Calculated properties

Q: What does MACE-MPA-0 (machine-learned potential) give for Ni3Si in I4/mmm?
A: The cell volume per atom is 10.7 Å3/atom.

Task: estimate the r²SCAN+D4 result for SrMgAg2Al2 in C2/m.
Answer: cell volume per atom 22.2 Å3/atom

Task: estimate the HSE06 result for bcc Ta (+1.2% uniaxial strain along [111]).
Answer: cell volume per atom 18.2 Å3/atom
When unstrained Ta (Im-3m) is measured, the volume is 18.06 Å³/atom (diffraction).

Q: What does LDA give for CuAl in Pmmn?
A: The cell volume per atom is 12.8 Å3/atom.
Measurements on CuAl (C2/m) find a volume of 14.03 Å³/atom (diffraction).

Q: What does SevenNet-l3i5 (machine-learned potential) give for Co2SiGe2 in P-3m1?
A: The cell volume per atom is 13.3 Å3/atom.

Q: What does HSE06 give for Ti2Os3P2 in R3m?
A: The cell volume per atom is 14.3 Å3/atom.

Task: estimate the PET-OMat-S+D3(BJ) (machine-learned potential) result for fluorite-type SrCl2 in Fm-3m.
Answer: cell volume per atom 28.1 Å3/atom
In the lab, SrCl2 (Fm-3m) shows a volume of 28.30 Å³/atom (diffraction).

Q: What does HSE06 give for Ca2LaAlN in P4/mmm?
A: The cell volume per atom is 24.7 Å3/atom.

Task: estimate the r2SCAN result for ZnHg3SSeTe2 in Cm.
Answer: cell volume per atom 29.6 Å3/atom

Task: estimate the PBEsol result for Ba2AlBiO6 in Fm-3m.
Answer: cell volume per atom 13.3 Å3/atom

Task: estimate the r2SCAN result for Cs2Na3LiAs2 in Pm.
Answer: cell volume per atom 32.3 Å3/atom

Q: What does rSCAN give for CrCo3 in Pm-3m?
A: The cell volume per atom is 10.1 Å3/atom.